DFT (r2SCAN) gives K2AlF5 (P4/mmm) a cell volume per atom of 16.1 Å3/atom. When it is measured, the volume is 16.45 Å³/atom (diffraction).
r2SCAN+rVV10 gives NaPd3TeCl (I4/mmm) a theoretical band gap Eg of 0.00 eV.
DFT (r2SCAN) predicts that ZrTa2Tc2Ru (Cmmm) has a density of 12.67 g/cm³, a decomposition energy ΔEd (compound minus competing phases) of 47 meV per atom, an energy of cohesion of 7.32 eV per atom and a D(EF) of 0.23 per eV per atom.
a calculation of effective masses (r2SCAN on HSE06's structure, without spin-orbit coupling) predicts that LaMg3N3 (P6_3/m) has an avg. mh* of 1.01 mₑ, a DOS effective mass of electrons mde of 0.39 mₑ, an effective electron mass mn* in the direction of lowest mass of 0.38 mₑ, a heaviest principal electron mass of 0.51 mₑ, an interband spacing to the next-higher band at the electron band edge of 1.41 eV and a DOS effective mass md* for holes of 1.68 mₑ.
rev-vdW-DF2 gives AcSbTe2 (Amm2) a density of 7.32 g/cm³, a decomposition energy ΔEd (compound minus competing phases) of 180 meV per atom and a D(EF) of 0.47 per eV per atom.
rev-vdW-DF2 gives LiCaN (P4/nmm) a total magnetic moment per atom of 0.00 μB per atom.
DFT (r2SCAN) gives OsAsP (Pmn2_1) a density of 10.31 g/cm³ and a decomposition energy ΔEd (compound minus competing phases) of 3 meV per atom.
DFT (r2SCAN) gives TiN an ω_log (r2SCAN) of 33.6 meV, a r2SCAN London penetration depth λL in the clean limit of 33 nm, a clean-limit coherence length (r2SCAN) of 49 nm, a spread of SC gap Δ(k) over the FS, r2SCAN of 36 % and a λ⟨ω²⟩ (r2SCAN) of 1271 meV².
DFT (r2SCAN) gives LiVIrIn (F-43m) an ε∞ of 33.38, a minimum optical phonon frequency at q = 0 of 167 cm⁻¹ and a highest Γ-point phonon frequency including LO–TO splitting of 414 cm⁻¹.
DFT (r2SCAN) gives PbHgF6 (R-3) an ω_max(Γ) without LO-TO splitting of 520 cm⁻¹, a Raman shift of the most intense peak of 520 cm⁻¹, a differential Raman cross-section per unit volume of the most intense peak above 50 cm⁻¹ of 875.2 10⁻⁹ per cm and steradian, a total Raman dS/dΩ (non-LO modes with ω > 50 cm⁻¹) of 1188.2 10⁻⁹ per cm and steradian and an integrated intensity of the strongest Raman peak relative to the total above 50 cm⁻¹ (LO modes excluded) of 74 %.
r2SCAN, from the optical spectrum predicts that CaAu2 (P6/mmm) has a Drude plasma frequency of 5.96 eV.
anisotropic Eliashberg theory in PBEsol predicts that NaPdH2 (P4/mmm) has an anisotropic Eliashberg Tc of 0.1 K.